Simulation summary

Task: estimate the PBE result for indium(III) arsenide (InAs) (+2% uniaxial deformation along [111]).
Answer: volume 30 Å³ per atom
When unstrained InAs (F-43m) is measured, the volume is 27.79 Å³/atom (diffraction).

Task: estimate the optB88-vdW result for NbGe2Sb (P3m1).
Answer: density of states within about 0.4 eV of the Fermi level 0.529 states/eV per atom

Q: What does vdW-DF-C09 give for magnesium chromite (MgCr2O4) (#36) (+1% uniaxial deformation along [001]) (remark: doubtful)?
A: The hole mass (harmonic mean over directions) is 6.223 m_e.

Task: estimate the CHGNet 0.3.0 (machine-learned potential) result for calcium manganate (CaMnO3) (#221) (remark: not the ground state).
Answer: volume 11 Å³ per atom

Q: What does PBE give for AlIn2AsSb2 (#44)?
A: The lattice constant a is 4.471 Å, the lattice constant b is 4.511 Å, the lattice constant c is 18.95 Å, the density is 4.996 g/cm³, the mean distance to the nearest neighbour is 2.706 Å and the shortest distance from As to its first shell of neighbours is 2.577 Å.

Task: estimate the PBE result for Cu2GaVSe4 (I-4) (remark: doubtful).
Answer: hole mass (harmonic mean over directions) 0.854 m_e

Task: estimate the r2SCAN result for a 2D sheet of Pt2VSe6.
Answer: magnetic moment 0.1 μB per atom

Q: What does PBEsol give for Ta2Rh (I4/mcm)?
A: The lowest optical phonon at the zone centre (negative if imaginary) is 92.23 cm⁻¹.

Task: estimate the mBJ result for Nb2Pb3O8 (#5).
Answer: electron effective mass 1.48 electron masses

Q: What does PBEsol give for Nb3Sr2BaO9 (#123)?
A: The lattice constant a is 4.040 Å, the lattice constant c is 12.12 Å, the density is 6.175 g/cm³, the mean distance to the nearest neighbour is 2.178 Å, the shortest distance from Sr to its first shell of neighbours is 2.815 Å and the longest distance from Sr to its first shell of neighbours is 2.857 Å.

Q: What does LDA (VWN) give for CoRuWTi (#99)?
A: The density of states within about 0.2 eV of the Fermi level is 0.875 states/eV per atom, the mean Fermi velocity is 2.981 10⁵ m/s, the spin polarisation near the Fermi level is -4.39 % and the largest spin moment on one atom is 0.374 μB.

Task: estimate the rSCAN result for GeSiN2 (#160).
Answer: theoretical smallest direct gap 2.433 eV

Task: estimate the PBE result for Mn3Ir2Al3 (P-6m2).
Answer: lattice constant a 4.250 Å, lattice constant c 7.803 Å, density 8.574 g/cm³ and mean distance to the nearest neighbour 2.502 Å

Task: estimate the r2SCAN result for HfSi2N4 (#9) (remark: doubtful).
Answer: hole mass (harmonic mean over directions) 2.435 m_e

Q: What does PW91 give for SnGeN2 (#46) (biaxially strained by +1.5% in the (001) plane)?
A: The electron effective mass is 0.29 electron masses.

Q: What does SevenNet-l3i5 (machine-learned potential) give for NiCo2Si6 (#71)?
A: The volume is 13 Å³ per atom.

Q: What does PET-OMat-S (machine-learned potential) give for Fe4MnNi2 (R-3m)?
A: The shear modulus (Hill average) is 48.24 GPa, the Young's modulus (Hill average) is 130.7 GPa, the elastic constant C11 is 261.0 GPa, the elastic constant C12 is 113.1 GPa, the elastic constant C13 is 74.45 GPa and the elastic constant C33 is 300.4 GPa.

Q: What does SCAN give for Zr2TiPtSi4 (Pm)?
A: The theoretical band gap is 0.0 eV.

Q: What does HSEsol give for K3Cl2I (P-6m2) (at 6 GPa)?
A: The theoretical band gap is 4.5 eV.

Task: estimate the RPBE result for SnNaP (#186).
Answer: hole mass (harmonic mean over directions) 0.435 m_e

Q: What does LDA give for Al3GaSb4 (#8)?
A: The theoretical smallest direct gap is 0.673 eV.

Q: What does SevenNet-0 (machine-learned potential) give for NiCrAs (#189)?
A: The volume is 13 Å³ per atom.
When it is measured, the volume is 13.09 Å³/atom (diffraction).

Task: estimate the LDA result for Ti2SnPb3O9 (#8) (+0.5% uniaxial deformation along [010]) (remark: doubtful: the cell may not be fully relaxed).
Answer: hole mass (harmonic mean over directions) 0.590 m_e, energy relative to the unstrained cell 0.233 meV/atom and uniaxial stress, positive in tension 1.151 GPa

Q: What does LDA give for Ge4SnS3Te2 (#107)?
A: The density is 5.548 g/cm³, the mean distance to the nearest neighbour is 2.601 Å, the lattice constant a is 4.001 Å, the lattice constant c is 28.44 Å and the mean distance from the Ge site to its 6 nearest neighbours is 2.834 Å.

Task: estimate the r2SCAN result for rock-salt ZrN (Fm-3m) (+4.5% biaxial strain in the (110) plane, other dimensions held).
Answer: lowest optical phonon at the zone centre (negative if imaginary) 367.7 cm⁻¹

Q: What does r2SCAN give for Ti2ZrPb3O9 (#65) (P = 2 GPa)?
A: The volume is 13 Å³ per atom.

Q: What does PBE+U give for Cr2CuK3O8 (#164) (remark: doubtful)?
A: The electron effective mass is 3.40 electron masses.

Q: What does LDA give for GaIn4As5 (#44)?
A: The formation energy is -0.2 eV per atom.

Q: What does PBE+D3(BJ) give for SiIn (#186)?
A: The density of states within about 0.2 eV of the Fermi level is 0.447 states/eV per atom and the mean Fermi velocity is 8.148 10⁵ m/s.

Task: estimate the TPSS result for a 2D sheet of Mo2WS6 (under an in-plane biaxial strain of +1.2%).
Answer: electron affinity 4.5 eV

Q: What does PBE+D3(BJ) give for AlB7N6As2 (#6) (in the AlB7N6P2 lattice)?
A: The theoretical band gap is 0.0 eV.

Task: estimate the PW91 result for MnTe (P63/mmc) (remark: not the ground state).
Answer: density of states within about 0.2 eV of the Fermi level 0.967 states/eV per atom, spin polarisation near the Fermi level -32.89 % and largest spin moment on one atom 3.603 μB
In experiments on it, the ordered moment is 4.62 μB (for Mn, at 2 K, by neutron diffraction, on a single crystal).